DFT results

With HSEsol, we obtain for alpha-copper gallium oxide (+1.2% [0001] uniaxial strain) a calculated smallest direct gap of 3.647 eV. In experiments on unstrained CuGaO2 (Pna21), the band gap is 1.47 eV (powder, diffuse reflectance absorption edge).
Calculations on cubic VFeBi [F-43m] with PET-OMat-S (machine-learned potential) (remark: without LO-TO splitting) yield an ω_max(Γ) of 236 cm^-1.
Calculations on trigonal GaBPSb [P3m1] with MACE-MPA-0+D3(BJ) (machine-learned potential) yield a G_Hill of 40.16 GPa, a Hill Young's modulus E_H of 103.5 GPa, a stiffness matrix element C11 of 152.4 GPa, a stiffness matrix element C12 of 68.15 GPa, a stiffness matrix element C13 of 34.94 GPa and a stiffness matrix element C33 of 155.4 GPa.
Calculations on cubic magnesium silicide (ε = +3% along [001], all other strain components zero) with HSE03 yield a calculated smallest direct gap of 2.179 eV. Experiment gives unstrained Mg2Si (Fm-3m) a smallest direct gap of 2.17 eV.
Calculations on tetragonal ordered Cd0.5Hg0.5S [P-4m2] with PBE yield a calculated band-gap energy of 0.18 eV.
With LDA, we obtain for B2 rhodium aluminide a volume of 12.8 Å³ per atom.
With PBEsol, we obtain for tetragonal TaWGe4 [P4/mmm] (remark: without LO-TO splitting) an ω_max(Γ) of 255 cm^-1.
With PBEsol, we obtain for hexagonal HfMoN2 [P-6m2] (remark: doubtful) a room-temperature resistivity of 132.3 μΩ·cm.